Computed values

formula  symmetry  case  functional  remark  result  experiment
Cd2Zr3O8  C2/m  -1.6% uniaxial strain along [001]  HSE06  -  theoretical direct gap Eg,dir 5.038 eV  -
Sr2SnO4  Cmce  -3% biaxial strain in the (100) plane, other dimensions held  HSE06  -  theoretical direct gap Eg,dir 5.404 eV; E_strained − E_unstrained 28.15 meV atom⁻¹; avg. in-plane stress (+ = tension) -10.93 GPa  unstrained Sr2SnO4 (Cmce): optical gap = 4.6 eV (roughly, at an unstated temperature, by optical absorption)
AlGa3N4  Amm2  -1.5% uniaxial deformation along [001]  PBEsol  -  theoretical direct gap Eg,dir 2.232 eV  AlGa3N4 (alloy, P63mc): band gap = 3.95 eV (film, 106 nm, 300 K, spectroscopic ellipsometry)
2H-WS2  -  -  LDA  -  theoretical direct gap Eg,dir 1.740 eV  smallest direct gap = 1.97 eV (roughly, as the A exciton's energy, at an unstated temperature, by spectroscopic ellipsometry, on exfoliated multilayer flakes)
WRuO4  I41md  -  PBEsol  doubtful: the gap is so narrow that the bands may be crossed or inverted  theoretical direct gap Eg,dir 0.472 eV  -
InYNa2O4  P2/m  lattice parameters set to Na2YBiO4 values  r²SCANh  -  theoretical direct gap Eg,dir 3.541 eV  -
Ga5As4Sb  Cm  -  HLE17  -  theoretical direct gap Eg,dir 0.182 eV  -
Mg2V2O7  P-1  -3% biaxial strain in the (010) plane  HSE06  -  theoretical direct gap Eg,dir 4.312 eV  -